Compound	Space group	System	Method	Remark	Result	experiment
4H-tin disulfide	-	Se atom occupying a Sn lattice site (SeSn), 25% Se	HSE06+D3	-	computed maximum bandgap in the neighbourhood of the Fermi energy 1.134 eV; computed HOMO-LUMO gap 1.134 eV	undoped SnS2 (4-layer polytype, P63mc): band gap 2.22 eV (optical absorption)
D022 tantalum trialuminide	I4/mmm	Re atom occupying an Al lattice site (ReAl) (site 1 of 2), 1 in 27	HSE06 hybrid DFT	-	electronic DOS in a window of about ±0.4 eV centered on the Fermi energy 0.255 states/eV per atom	-
Au₄Ag₂Cd₂Sn	C2/m	-	r2SCAN meta-GGA	-	formation energy per atom -0.09 eV per atom	-
LaY3Pd12	P4/mmm	neutral Pd interstitial, 32-atom cell	GGA-PBEsol	-	electronic DOS in a window of about ±0.4 eV centered on the Fermi energy 0.479 states/eV per atom	-
Sr₂PtH₆ (110)	Cmce	10.2 Å film	GGA-PBEsol	-	VBM depth below vacuum 3.70 eV	-
NiCo₂Ge₂	P6̄m2	-	r2SCAN+rVV10	not the ground state	electronic DOS in a window of about ±0.4 eV centered on the Fermi energy 0.664 states/eV per atom; spin polarisation in the vicinity of the Fermi level -42.50 %; largest on-site spin moment 1.351 Bohr magnetons	-
La₂Cu₃Al (101̄0)	P6₃/mmc	9.6 Å film	r2SCAN+SOC	-	electronic DOS in a window of about ±0.2 eV centered on the Fermi energy 0.634 states/eV per atom	-
WCrO₄ (010)	Cmmm	6.7 Å film	HSE03	not the ground state	largest on-site spin moment 2.925 Bohr magnetons	-